Calculations on NaCaI3 in R3c with r2SCAN yield an ε_elec from r2SCAN of 3.34.
With r2SCAN, we obtain for Ga2GeO5 in Imm2 an ε_elec from r2SCAN of 3.67.
With r2SCAN, we obtain for K6MgCl8 in Fm-3m an ε_elec from r2SCAN of 2.20.
Calculations on SmHgW2O8 in P-1 with r2SCAN yield an ε_elec from r2SCAN of 3.90.
Calculations on CsNaCaI3Br in Cmc21 with r2SCAN yield an ε_elec from r2SCAN of 3.08.
Calculations on HfTe2O8 in P2_1 with r2SCAN yield an ε_elec from r2SCAN of 4.46.
Calculations on Mg4CdS5 in I-4m2 with r2SCAN yield an ε_elec from r2SCAN of 4.05.
Calculations on ZrTiNb2O6N2 in P-1 with r2SCAN yield an ε_elec from r2SCAN of 6.28.
With r2SCAN, we obtain for Zn3Al2Si7Se4 in P-4m2 an ε_elec from r2SCAN of 9.25.
With r2SCAN, we obtain for Be4Te3Se in P-43m an ε_elec from r2SCAN of 6.60.
With r2SCAN, we obtain for Rb3K3BaHfNb6O21 in P1 an ε_elec from r2SCAN of 4.84.
Calculations on Ga6TeSe4S4 in Pmmn with r2SCAN yield an ε_elec from r2SCAN of 6.12.
With r2SCAN, we obtain for GaSCl in P2_13 an ε_elec from r2SCAN of 3.62.
Calculations on HfTi3O8 in P2 with r2SCAN yield an ε_elec from r2SCAN of 5.97.
With r2SCAN, we obtain for MgZnSi2As4 in I-4 an ε_elec from r2SCAN of 9.90.
With r2SCAN, we obtain for Li5NbO5 in C2/m an ε_elec from r2SCAN of 3.60.
Calculations on SiC in Pbam with r2SCAN yield an ε_elec from r2SCAN of 6.54. In the lab, SiC (3C, F-43m) shows an electronic permittivity of 6.52 (index squared extrapolated to zero photon energy, refractive index extrapolation).
Calculations on NaNbO3 in Pmc21 with r2SCAN yield an ε_elec from r2SCAN of 4.91.
With r2SCAN, we obtain for CuAu-ordered GaAlN2 an ε_elec from r2SCAN of 4.80. Experimentally, Al0.5Ga0.5N (alloy, P63mc) has an electronic permittivity of 4.4 (film, in the basal plane, infrared ellipsometry).
With r2SCAN, we obtain for Lu2IBr5 in F222 an ε_elec from r2SCAN of 2.60.
With r2SCAN, we obtain for Bi(IO3)(SO4) in P21/c an ε_elec from r2SCAN of 4.18.
With r2SCAN, we obtain for ScGaO3 in I-4m2 an ε_elec from r2SCAN of 4.05.
Calculations on Mg5CdS6 in C2/m with r2SCAN yield an ε_elec from r2SCAN of 5.28.
With r2SCAN, we obtain for alpha-MoTe2 an ε_elec from r2SCAN of 15.28. Experiment gives MoTe2 (P63/mmc) an electronic permittivity of 8.4 (2H, along c, from reflectance at 1.6 um, at liquid-nitrogen temperature).